First-principles data

CsIn4Cl5 (cesium indium chloride) [I4/m] by HISS+SOC => calculated band-gap energy 3.04 eV
MgZn4S3Te2 [Imm2], on the lattice of CdZn4S3Te2 by TASK => calculated band-gap energy 2.36 eV
Ba3SSe2 [P-3m1] by r2SCANh => calculated band-gap energy 2.96 eV
ordered GaP0.4As0.6 [Imm2] by DFT-HSE06 => calculated band-gap energy 1.93 eV [observed: GaP0.4As0.6 (alloy, F-43m): band gap 1.91 eV (300 K)]
ordered Ba0.25Sr0.5Ca0.25O [P4/mmm] by DFT-r2SCAN => calculated band-gap energy 2.81 eV
chalcopyrite MgSiAs2 [I-42d], +3.6% shear strain between [001] and [100] by EV93 => calculated band-gap energy 1.55 eV [observed: unstrained MgSiAs2 (I-42d): band gap 1.83 eV]
ordered Ba0.5Ca0.5BiO2I [Amm2] by DFT-HSE06 => calculated band-gap energy 3.84 eV
Hg2BeSeTe2 [Imm2], at 3 GPa by OFR2 => calculated band-gap energy 0.15 eV
BeCd3TeS3 [R3m] by DFT-HSE06 => calculated band-gap energy 2.05 eV
InAl2P2As [I-4m2], -4.5% biaxial strain in the (110) plane by DFT-r2SCAN => calculated band-gap energy 1.42 eV
ferroelectric orthorhombic hafnium dioxide, -0.5% [100] uniaxial strain by DFT-HSE06 => calculated band-gap energy 6.08 eV [observed: unstrained HfO2 (phase not stated): band gap 5.68 eV]
Sn5Ge4Pb3 [P3m1] by DFT (LDA) => calculated band-gap energy 0.00 eV
TaNbCo intermetallic [Fmmm] by HSE12s+SOC => calculated band-gap energy 0.00 eV
ScZr2MgN (scandium zirconium magnesium nitride) [P4/mmm], at the lattice parameters of ScZr2ZnN by DFT (LDA) => calculated band-gap energy 0.00 eV
YbPdAg4 intermetallic [F-43m], at the lattice parameters of YbPdCu4 by DFT-r2SCAN => calculated band-gap energy 0.00 eV
ordered GeS0.5Se1.5 [P-1], at the lattice parameters of Hf2SSe3 by TM => calculated band-gap energy 0.00 eV
rhombohedral germanium monotelluride, under +3.6% shear between [11-20] and [1-100] by HSEsol => calculated band-gap energy 0.42 eV [observed: unstrained GeTe (R3m): optical gap 0.8 eV (crystalline, approximate absorption edge, probably Burstein-shifted above the true gap)]
Zn2YSnN (zinc yttrium tin nitride) [P4/mmm], at the lattice parameters of Mg2YSnN by DFT-HSE06 => calculated band-gap energy 0.00 eV
Nb2Se5 (niobium selenide) [C2/c] by DFT-HSE06 => calculated band-gap energy 0.29 eV
LuTiNO2 [I212121] by DFT-HSE06 => calculated band-gap energy 2.50 eV
FePt2Cu [P4/mmm] by r2SCAN+rVV10 => calculated band-gap energy 0.00 eV
GaAlN2 [Cm] by DFT-HSE06 => calculated band-gap energy 4.28 eV
Ir5Al4Ge (iridium aluminum germanide) [P4/mmm], -2% [110] uniaxial strain by HISS => calculated band-gap energy 0.00 eV
C3BrN [P21/m], on the lattice of C3ClN by RS-DDH => calculated band-gap energy 5.82 eV